We ran PBEsol on TiSnBa2O6 (space group P4/mmm) and found that its volumetric mass density is 6.713 g/cm^3, its mean nearest-neighbour (NN) spacing is 2.160 Å, its a is 4.056 Å, its lattice parameter c is 8.076 Å and its average distance from the Ba site to the atoms in its nearest-neighbour shell is 2.856 Å.
When NbSi2CGe2 (space group P3m1) is calculated with PBE, the volumetric mass density is 5.342 g/cm^3, the mean nearest-neighbour (NN) spacing is 2.210 Å, the a is 3.112 Å, the lattice parameter c is 11.35 Å and the mean bond length between the Nb site and its 4 nearest neighbours is 2.681 Å.
When InAlAs2 (space group F-43m) is calculated with PBEsol, the volumetric mass density is 4.762 g/cm^3, the mean nearest-neighbour (NN) spacing is 2.510 Å, the a is 11.76 Å and the mean bond length between the As site and its 4 nearest neighbours is 2.548 Å.
When Zr2Rb2O5 (space group P4/mmm) is calculated with PBE, the volumetric mass density is 4.669 g/cm^3, the mean nearest-neighbour (NN) spacing is 2.256 Å, the a is 4.097 Å, the lattice parameter c is 9.185 Å and the mean bond length between the Zr site and its 5 nearest neighbours is 2.077 Å.
When Ru2W2GeSi7 (space group Pm) is calculated with PBEsol, the volumetric mass density is 8.640 g/cm^3, the mean nearest-neighbour (NN) spacing is 2.497 Å, the a is 4.491 Å, the b-axis length is 4.525 Å, the lattice parameter c is 7.936 Å and the interaxial angle β in the conventional cell is 91.08 °.
When VSi4C5 (space group P3m1) is calculated with PBEsol, the volumetric mass density is 3.516 g/cm^3, the mean nearest-neighbour (NN) spacing is 1.889 Å, the a is 3.083 Å, the lattice parameter c is 12.82 Å and the mean bond length between the V site and its 4 nearest neighbours is 1.950 Å.
When β-MgAgSb (space group P4/nmm) is calculated with PBE, the volumetric mass density is 6.177 g/cm^3, the mean nearest-neighbour (NN) spacing is 2.948 Å, the a is 4.426 Å, the lattice parameter c is 6.970 Å and the mean bond length between the Ag site and its 9 nearest neighbours is 3.043 Å.
When AlMgTi6C2 (space group P4/mmm) is calculated with PBEsol, the volumetric mass density is 4.129 g/cm^3, the mean nearest-neighbour (NN) spacing is 2.252 Å, the a is 4.177 Å, the lattice parameter c is 8.354 Å and the mean bond length between the Mg site and its 12 nearest neighbours is 3.000 Å.
We ran PBEsol on Sn4C3Ge (space group Amm2) and found that its volumetric mass density is 6.448 g/cm^3, its mean nearest-neighbour (NN) spacing is 2.252 Å, its a is 3.696 Å, its b-axis length is 7.577 Å, its lattice parameter c is 10.73 Å and its average distance from the Sn site to the atoms in its nearest-neighbour shell is 2.250 Å.
We ran PBE+D3(BJ) on RuWO4 (space group P-6m2) and found that its volumetric mass density is 8.292 g/cm^3, its mean nearest-neighbour (NN) spacing is 2.045 Å, its a is 2.860 Å, its lattice parameter c is 9.865 Å and its mean bond length between the Ru site and its 6 nearest neighbours is 2.030 Å.
We ran PBEsol on CoPdSi (space group Amm2) and found that its volumetric mass density is 8.523 g/cm^3, its mean nearest-neighbour (NN) spacing is 2.309 Å, its a is 3.452 Å, its b-axis length is 10.93 Å, its lattice parameter c is 5.993 Å and its average distance from the Co site to the atoms in its nearest-neighbour shell is 2.577 Å.
We ran LDA on Zn3Be2MgSe6 (space group P31m) and found that its volumetric mass density is 4.864 g/cm^3, its mean nearest-neighbour (NN) spacing is 2.305 Å, its a is 6.681 Å, its lattice parameter c is 6.291 Å and its mean bond length between the Be site and its 4 nearest neighbours is 2.225 Å.
When zinc-blende SiGe is calculated with PBE, the volumetric mass density is 3.783 g/cm^3, the mean nearest-neighbour (NN) spacing is 2.430 Å, the a is 5.613 Å and the shortest distance between silicon and a neighbouring atom is 2.430 Å.
When Cd5S3Se2 (space group Cm) is calculated with PBEsol, the volumetric mass density is 5.212 g/cm^3, the mean nearest-neighbour (NN) spacing is 2.543 Å, the a is 13.90 Å, the b-axis length is 4.190 Å, the lattice parameter c is 10.26 Å and the interaxial angle β in the conventional cell is 119.6 °.
When CdMg3N (space group Pm-3m) is calculated with PBE, the volumetric mass density is 3.971 g/cm^3, the mean nearest-neighbour (NN) spacing is 2.365 Å, the a is 4.368 Å and the mean bond length between the Mg site and its 2 nearest neighbours is 2.184 Å.
We ran PBEsol on AlIn2N3 (space group P3m1) and found that its volumetric mass density is 5.993 g/cm^3, its mean nearest-neighbour (NN) spacing is 2.019 Å, its a is 3.378 Å, its lattice parameter c is 8.375 Å and its mean bond length between the N site and its 4 nearest neighbours is 2.080 Å.
When Pb4C3Ge (space group P3m1) is calculated with rev-vdW-DF2, the volumetric mass density is 8.838 g/cm^3, the mean nearest-neighbour (NN) spacing is 2.370 Å, the a is 3.877 Å, the lattice parameter c is 13.53 Å and the average distance from the Pb site to the atoms in its nearest-neighbour shell is 2.346 Å.
When PbZrSe4 (space group P-3m1) is calculated with PBE+D3(BJ), the volumetric mass density is 6.673 g/cm^3, the mean nearest-neighbour (NN) spacing is 2.775 Å, the a is 3.856 Å, the lattice parameter c is 23.75 Å and the mean bond length between the Pb site and its 6 nearest neighbours is 2.860 Å.
We ran PBEsol on Ni4Pt3CoSi8 (space group Pm) and found that its volumetric mass density is 8.827 g/cm^3, its mean nearest-neighbour (NN) spacing is 2.306 Å, its a is 7.764 Å, its b-axis length is 3.446 Å, its lattice parameter c is 7.791 Å and its interaxial angle β in the conventional cell is 95.02 °.
We ran PBE on V2SiC (space group P4/mmm) and found that its volumetric mass density is 5.000 g/cm^3, its mean nearest-neighbour (NN) spacing is 2.274 Å, its a is 3.215 Å, its lattice parameter c is 4.561 Å and its mean bond length between the V site and its 6 nearest neighbours is 2.276 Å.
We ran PBEsol on SbS2 (space group C2/c) and found that its volumetric mass density is 4.441 g/cm^3, its mean nearest-neighbour (NN) spacing is 2.521 Å, its a is 15.01 Å, its b-axis length is 5.760 Å, its lattice parameter c is 6.638 Å and its interaxial angle β in the conventional cell is 104.3 °.
When Ag3Mn2La (space group P6/mmm) is calculated with PBEsol, the volumetric mass density is 8.256 g/cm^3, the mean nearest-neighbour (NN) spacing is 2.791 Å, the a is 5.491 Å, the lattice parameter c is 4.409 Å and the mean bond length between the Ag site and its 8 nearest neighbours is 2.730 Å.
When Lu2Sc2Si3 (space group P-6m2) is calculated with PBEsol, the volumetric mass density is 5.085 g/cm^3, the mean nearest-neighbour (NN) spacing is 2.615 Å, the a is 4.474 Å, the lattice parameter c is 9.875 Å and the mean bond length between the Lu site and its 4 nearest neighbours is 2.757 Å.
When Pd5Sr (space group P6/mmm) is calculated with PBEsol, the volumetric mass density is 9.468 g/cm^3, the mean nearest-neighbour (NN) spacing is 2.747 Å, the a is 5.356 Å, the lattice parameter c is 4.375 Å and the average distance from the Pd site to the atoms in its nearest-neighbour shell is 2.678 Å. As measured, it has a density of 9.266 g/cm³ (Cu5Ca type) and a = 5.41, c = 4.42 Å (quoted from Pearson's handbooks).
We ran PBEsol on selenospinel Rh2CuSe4 ((110) plane strained biaxially by -1%) and found that its volumetric mass density is 7.319 g/cm^3, its mean nearest-neighbour (NN) spacing is 2.395 Å, its shortest bond length from Rh to its first coordination sphere is 2.458 Å, its first-shell Rh bond distance (max.) is 2.464 Å and its lattice strain perpendicular to the (110) planes is 1.333 %.
When Ni2PtTaSi4 (space group Pm) is calculated with PBEsol, the volumetric mass density is 9.400 g/cm^3, the mean nearest-neighbour (NN) spacing is 2.336 Å, the a is 5.357 Å, the b-axis length is 2.933 Å, the lattice parameter c is 6.837 Å and the interaxial angle β in the conventional cell is 95.03 °.
We ran LDA on PtNi (space group Pm-3m) and found that its volumetric mass density is 16.86 g/cm^3, its mean nearest-neighbour (NN) spacing is 2.532 Å, its a is 2.924 Å and its shortest distance between platinum and a neighbouring atom is 2.532 Å.
When hexagonal perovskite barium vanadium sulfide is calculated with PBE, the volumetric mass density is 4.215 g/cm^3, the mean nearest-neighbour (NN) spacing is 2.575 Å, the a is 6.732 Å, the lattice parameter c is 5.711 Å and the mean bond length between the V site and its 6 nearest neighbours is 2.377 Å. Experiment gives it a density of 4.28 g/cm³ (hexagonal, X-ray diffraction) and a = 6.713, c = 5.615 Å (hexagonal, 300 K, synchrotron powder XRD).
We ran PBE on TiPtSi2 (space group P4/mmm) and found that its volumetric mass density is 8.658 g/cm^3, its mean nearest-neighbour (NN) spacing is 2.676 Å, its a is 4.046 Å, its lattice parameter c is 3.504 Å and its mean bond length between the Pt site and its 12 nearest neighbours is 2.738 Å.
When AlTaTiC (space group P-3m1) (P-3m1 chemical order, 17% hetero-pairs) is calculated with PBEsol, the volumetric mass density is 8.010 g/cm^3, the mean nearest-neighbour (NN) spacing is 2.307 Å, the a is 3.049 Å and the lattice parameter c is 27.59 Å.
When Al2GaNAs2 (space group P3m1) is calculated with PBE, the volumetric mass density is 4.187 g/cm^3, the mean nearest-neighbour (NN) spacing is 2.221 Å, the a is 3.747 Å, the lattice parameter c is 9.379 Å and the mean bond length between the N site and its 4 nearest neighbours is 2.154 Å.
We ran LDA on VCaBaO4 (space group I4mm) and found that its volumetric mass density is 5.427 g/cm^3, its mean nearest-neighbour (NN) spacing is 2.075 Å, its a is 3.772 Å, its lattice parameter c is 12.57 Å and its mean bond length between the Ba site and its 9 nearest neighbours is 2.675 Å.